DFT results

crystal; space group; observed; method; average volume per atom [Å^3/atom]
PuP; Fm-3m; volume = 22.71 Å³/atom (diffraction); DFT-r2SCAN; 23.4
ScHfRhIr; F-43m; -; DFT-r2SCAN; 17.0
Ti4IrCu; P4/mmm, no. 123; -; DFT-r2SCAN; 15.3
Rb2Zn3PdF12; R-3m, no. 166; -; DFT-r2SCAN; 15.7
ordered In0.25Al0.75Te; P6_3mc, no. 186; -; r2SCAN+rVV10; 32.3
La3Cu2Ge4; C2/m; -; DFT-r2SCAN; 22.5
Cs5Tl9; P-62m, no. 189; -; DFT-r2SCAN; 43.1
hexagonal MnNiGa; P6_3/mmc, no. 194; -; DFT-r2SCAN; 13.0
Zr3NbN; Pm-3m; -; DFT-r2SCAN; 18.2
PtBiSb; P2_13, no. 198; -; DFT-r2SCAN; 24.4
Fr2YInBr6; Fm-3m, no. 225; -; r2SCAN+rVV10; 40.4
Y10Ga3As3; P-62m, no. 189; -; DFT-r2SCAN; 25.2
MoMnNi2; I4/mmm; -; DFT-r2SCAN; 12.2
BaPd2Si2; C2/m, no. 12; -; DFT-r2SCAN; 22.6
CuAu4Zn4; I4/mmm, no. 139; -; DFT-r2SCAN; 15.2
YHfSn; P4/nmm, no. 129; -; DFT-r2SCAN; 25.8